DFT results

[rVV10] ordered W₀.₅Mo₀.₅O₃ (Pm): computed energy band gap = 1.46 eV
[GGA-PBE] β-trisilicon tetranitride, +1% uniaxial strain along [0001], other dimensions held (remark: without LO-TO splitting): highest phonon wavenumber at q = 0 (without LO–TO splitting) = 1015 cm-1 [experiment: unstrained Si3N4 (beta, P63/m): highest zone-centre phonon = 1045 cm⁻¹ (ceramic, 300 K, micro-Raman)]
[GGA-PBEsol] PbGe9 (Imm2), -4.5% uniaxial strain along [100], other dimensions held: electronic DOS in a window of about ±0.2 eV centered on the Fermi energy = 0.095 states/eV per atom, energy difference ΔE with respect to the unstrained lattice = 18.05 meV per atom, tension-positive uniaxial stress = -5.181 GPa
[HSE] Al2SeS (P-6m2), -2.25% biaxial strain in the (0001) plane, other dimensions held: computed direct gap Eg,dir = 3.055 eV